AlB2-type niobium diboride (#191) by PET-OMAD-S (machine-learned potential) -> G_VRH 184.2 GPa, VRH Young's modulus 444.5 GPa, second-order elastic constant C11 523.3 GPa, second-order elastic constant C12 99.28 GPa, second-order elastic constant C13 175.4 GPa, second-order elastic constant C33 344.6 GPa; vs lab value: Young's modulus 650 GPa (hexagonal)
CaCu2Si2 (#139) by PET-OMAD-S (machine-learned potential) -> G_VRH 60.41 GPa, VRH Young's modulus 149.8 GPa, second-order elastic constant C11 174.4 GPa, second-order elastic constant C12 39.44 GPa, second-order elastic constant C13 63.33 GPa, second-order elastic constant C33 186.8 GPa
Ge5Si (#119) by PBEsol -> G_VRH 51.94 GPa, VRH Young's modulus 125.7 GPa, second-order elastic constant C11 149.9 GPa, second-order elastic constant C12 21.11 GPa, second-order elastic constant C13 46.57 GPa
NaAlSi (P4/nmm), at 4 GPa by PET-OMAD-S (machine-learned potential) -> G_VRH 27.67 GPa, VRH Young's modulus 71.40 GPa, second-order elastic constant C11 103.2 GPa, second-order elastic constant C12 47.59 GPa, second-order elastic constant C13 29.64 GPa, second-order elastic constant C33 93.46 GPa
ScAlN2 (R-3m) by PBEsol -> G_VRH 160.4 GPa, VRH Young's modulus 391.3 GPa, second-order elastic constant C11 476.2 GPa, second-order elastic constant C12 127.1 GPa, second-order elastic constant C13 94.64 GPa
ZrPtSi (#216) by PBEsol -> G_VRH 67.88 GPa, VRH Young's modulus 179.6 GPa, second-order elastic constant C11 241.4 GPa, second-order elastic constant C12 132.8 GPa, second-order elastic constant C44 78.76 GPa
La4P3Te (Pm-3m) by PET-OMAD-S (machine-learned potential) -> G_VRH 20.11 GPa, VRH Young's modulus 55.63 GPa, largest normal-mode wavenumber at the simulation cell's Brillouin-zone center 193.0 1/cm, mixing energy relative to LaTe and LaP in the Fm-3m structure 21.22 meV/atom, Poisson's ratio νH in the Hill approximation 0.383, longitudinal sound velocity vl (polycrystalline) 4.331 km s⁻¹
ordered Mg0.5Cd0.5Te (#115) by PET-OMAD-S (machine-learned potential) -> G_VRH 11.12 GPa, VRH Young's modulus 30.37 GPa, second-order elastic constant C11 56.33 GPa, second-order elastic constant C12 23.96 GPa, second-order elastic constant C13 33.21 GPa, second-order elastic constant C33 45.75 GPa
rock-salt BaO (Fm-3m) by PET-OMAD-S (machine-learned potential) -> G_VRH 38.11 GPa, VRH Young's modulus 97.31 GPa, second-order elastic constant C11 132.5 GPa, second-order elastic constant C12 42.67 GPa, second-order elastic constant C44 34.14 GPa, Poisson's ratio νH in the Hill approximation 0.277; vs lab value: shear modulus 35.37 GPa (rock salt, 298 K, adiabatic, Hill average of single-crystal constants, ultrasonic pulse), C11 122 GPa (cubic, single crystal, 298 K), C12 48.1 GPa (single crystal, 293 K, ultrasonic), C44 33.7 GPa (experimental value quoted from Madelung's handbook), Poisson's ratio 0.297 (rock salt, 298 K, adiabatic, Hill average of single-crystal constants, ultrasonic pulse)
indium monoiodide (#194), on the lattice of LaI by MACE-MPA-0 (machine-learned potential) -> G_VRH 10.71 GPa, VRH Young's modulus 28.24 GPa, second-order elastic constant C11 28.16 GPa, second-order elastic constant C12 17.55 GPa, second-order elastic constant C13 24.56 GPa, second-order elastic constant C33 70.50 GPa
NaCl-type hafnium(IV) carbide, at 8 GPa by PET-OMAD-S (machine-learned potential) -> G_VRH 173.3 GPa, VRH Young's modulus 427.3 GPa, second-order elastic constant C11 595.0 GPa, second-order elastic constant C12 101.7 GPa, second-order elastic constant C44 136.5 GPa, Poisson's ratio νH in the Hill approximation 0.232; vs lab value: HfC (B1 NaCl, Fm-3m) at ambient pressure: C12 114 GPa (298 K); HfC (Fm-3m) at ambient pressure: C11 500 GPa, C44 180 GPa, Poisson's ratio 0.166 (polycrystal, 95% dense, 298 K); HfC (rock salt, Fm-3m) at ambient pressure: shear modulus 179 GPa, Young's modulus 424 GPa
cubic zinc telluride, at 3 GPa by PBEsol -> G_VRH 24.28 GPa, VRH Young's modulus 64.82 GPa, second-order elastic constant C11 85.64 GPa, second-order elastic constant C12 55.13 GPa, second-order elastic constant C44 33.17 GPa; vs lab value: ZnTe (F-43m) at ambient pressure: shear modulus 23.4 GPa, C11 71.3 GPa (300 K); ZnTe (cubic, F-43m) at ambient pressure: C12 40.9 GPa, C44 31.15 GPa (single crystal, 298 K, constant E); ZnTe (zincblende, F-43m) at ambient pressure: Young's modulus 64 GPa (isotropic polycrystal average)
antifluorite dirubidium selenide, at 1 GPa by PBEsol -> G_VRH 7.02 GPa, VRH Young's modulus 18.84 GPa, second-order elastic constant C11 30.77 GPa, second-order elastic constant C12 14.34 GPa, second-order elastic constant C44 6.32 GPa
copper monobromide (#186) by PET-OMAD-S (machine-learned potential) -> G_VRH 9.80 GPa, VRH Young's modulus 27.70 GPa, second-order elastic constant C11 66.23 GPa, second-order elastic constant C12 48.98 GPa, second-order elastic constant C13 42.86 GPa, second-order elastic constant C33 81.50 GPa
GaBNP (#156) by PET-OMAD-S (machine-learned potential) -> G_VRH 109.5 GPa, VRH Young's modulus 267.5 GPa, second-order elastic constant C11 315.2 GPa, second-order elastic constant C12 87.12 GPa, second-order elastic constant C13 53.32 GPa, second-order elastic constant C33 425.5 GPa
Ta2NbN3 (#174) by PBEsol -> G_VRH 188.9 GPa, VRH Young's modulus 473.1 GPa, second-order elastic constant C11 541.3 GPa, second-order elastic constant C12 220.8 GPa, second-order elastic constant C13 165.0 GPa, second-order elastic constant C33 682.6 GPa
antifluorite dipotassium selenide by PBEsol -> G_VRH 8.83 GPa, VRH Young's modulus 22.77 GPa, second-order elastic constant C11 31.43 GPa, second-order elastic constant C12 11.34 GPa, second-order elastic constant C44 8.10 GPa
ordered Cd0.5Zn0.5Te (#115) by PET-OMAD-S (machine-learned potential) -> G_VRH 18.05 GPa, VRH Young's modulus 47.45 GPa, second-order elastic constant C11 70.80 GPa, second-order elastic constant C12 20.09 GPa, second-order elastic constant C13 35.76 GPa, second-order elastic constant C33 59.38 GPa
GaBP2 (P3m1) by PET-OMAD-S (machine-learned potential) -> G_VRH 66.99 GPa, VRH Young's modulus 166.2 GPa, second-order elastic constant C11 182.8 GPa, second-order elastic constant C12 69.42 GPa, second-order elastic constant C13 41.86 GPa, second-order elastic constant C33 298.5 GPa
zinc-blende beryllium selenide, at 8 GPa by LDA -> G_VRH 61.61 GPa, VRH Young's modulus 156.5 GPa, second-order elastic constant C11 170.0 GPa, second-order elastic constant C12 85.42 GPa, second-order elastic constant C44 79.30 GPa
TaRuRhCu (P4mm) by PET-OMat-S (machine-learned potential) -> G_VRH 79.08 GPa, VRH Young's modulus 211.4 GPa, second-order elastic constant C11 283.5 GPa, second-order elastic constant C12 211.7 GPa, second-order elastic constant C13 151.9 GPa, second-order elastic constant C33 344.1 GPa
Ti2NbVN4 (#65) by PET-MAD-S 1.6 (machine-learned potential) -> G_VRH 127.7 GPa, VRH Young's modulus 331.5 GPa, Poisson's ratio νH in the Hill approximation 0.298, longitudinal sound velocity vl (polycrystalline) 8.328 km s⁻¹, transverse elastic wave velocity in the polycrystal 4.467 km s⁻¹, θD from elastic constants 699.1 K
ordered Si0.5Ge0.25Sn0.25 (#42), -1.5% uniaxial strain along [010] by PBEsol -> G_VRH 31.61 GPa, VRH Young's modulus 81.74 GPa, strain energy per atom 1.206 meV/atom, σ (uniaxial, tension positive) -1.000 GPa, Poisson's ratio νH in the Hill approximation 0.293, longitudinal sound velocity vl (polycrystalline) 5.130 km s⁻¹
Ta2WCN2 (P-6m2) by PET-MAD-S 1.6 (machine-learned potential) -> G_VRH 182.0 GPa, VRH Young's modulus 448.0 GPa, second-order elastic constant C11 513.6 GPa, second-order elastic constant C12 169.7 GPa, second-order elastic constant C13 122.0 GPa, second-order elastic constant C33 647.0 GPa